According to LDA, Si-site Ge (Ge_{Si}) in Ta2MoSi2 (space group No. 127) (site fraction 1/12) has a density of states within about 0.4 eV of the Fermi level of 0.596 states/eV per atom.
At the MACE-MPA-0 (machine-learned potential) level, W3Mo4 (110) (space group No. 12) (12.9 Å thick layer) shows a surface energy of 3.2 J/m².
At the HISS+SOC level, InGa6Sb7 (space group No. 1) (remark: doubtful: the cell isn't fully relaxed) shows a computed widest gap near the Fermi level of 0.944 eV and a computed gap between filled and empty levels of 0.944 eV.
According to r²SCAN+SOC, Ti2Pt3Zn2 (0001) (space group No. 166) (6.6 Å thick layer) has a surface energy of 1.0 J/m².
At the PBEsol level, P substituting for S (site 1 of 7) in In8SeS7 (space group Pm) (1 in 14) (remark: doubtful: it relaxed to a cell whose proportions differ from the given one's by over 8%) shows a substitution energy of 1.9 eV.
At the rSCAN level, Hf3TiNi4Si4 (space group P-43m) (remark: doubtful: it includes the strain energy of another functional's geometry) shows a formation energy of -0.8 eV per atom.
At the Stillinger-Weber (force field) level, the (010) surface of CdZn4Se2Te3 (space group Cm) (8.5 Å film) shows a surface energy of 0.8 J/m².
At the optB88-vdW level, the (001) surface of Ca2RhN2 (space group I4/mmm) (18.4 Å film) shows a density of states within about 0.2 eV of the Fermi level of 0.768 states/eV per atom.
At the PBEsol level, Nb6CP2 (space group No. 12) (remark: without LO-TO splitting) shows a highest zone-center phonon of 619 cm⁻¹.
At the r²SCAN level, KLaHfZrO6 (space group Cm) shows a volume of 19 Å³ per atom.
According to r²SCAN, the (010) surface of MnP-type WP (space group Pnma) (4.8 Å film) has a work function of 4.7 eV.
According to LDA, a neutral Rh antisite on the Ca site (Rh_{Ca}) in Ca2RhZn3 (space group No. 166) (24-atom simulation cell) has a density of states within about 0.4 eV of the Fermi level of 0.513 states/eV per atom.
At the HSEsol+SOC level, In2BiO5 (110) (space group No. 15) (10.0 Å thick layer) (remark: doubtful: the cells may differ in a second way, such as a distortion that only some of them made, so their differences needn't come from the stated change) shows an ionization energy of 7.4 eV.
According to HSE06, SrAg2GeS4 (space group I222) has a computed smallest direct gap of 1.805 eV.
According to DSH, a K-for-Rb substitution in RbCu2VS4 (space group Ama2, No. 40) (1-in-4 replacement) has a computed widest gap near the Fermi level of 3.307 eV and a computed gap between filled and empty levels of 3.307 eV. In experiments on undoped RbCu2VS4 (Ama2), the band gap is 1.45 eV (optical measurement).
According to PBEsol, the (100) surface of Nb4Pt (space group Fmmm) (6.9 Å film) has a surface energy of 2.8 J/m².
At the PBEsol level, SrAg2Zn (space group No. 160) shows an elastic Debye temperature of 186.7 K.
According to r²SCAN+rVV10, a neutral P vacancy in CrVP2O8F2 (space group P-1) (28-atom cell) has a computed gap between filled and empty levels of 0.393 eV.
At the MACE-MPA-0 (machine-learned potential) level, PdNiZnIn (110) (space group No. 216) (8.7 Å thick layer) shows a surface energy of 0.9 J/m².
At the HSE06 level, VPd3 (0001) (space group No. 194) (8.8 Å thick layer) (remark: doubtful: the cells may be in different spin or electronic states, so their differences needn't come from the stated change) shows a work function of 4.5 eV.
At the N12 level, Sr4MnRe3Si4 (space group No. 121) (remark: not the ground state) shows a formation energy of -0.2 eV per atom.
At the PBEsol level, Cs2Pt3Te4 (space group Fmmm) shows a volume of 33 Å³ per atom.
According to r²SCAN+rVV10, Si-site Cd (Cd_{Si}) in 1T-SiTe2 (space group No. 164) (site fraction 1/9) (remark: doubtful) has a density of states within about 0.4 eV of the Fermi level of 0.371 states/eV per atom.
According to HSE06, Hf-site Ta (Ta_{Hf}) (next to 6 C) in HfZrCN (space group No. 156) (site fraction 1/8) has a substitution energy of 0.1 eV.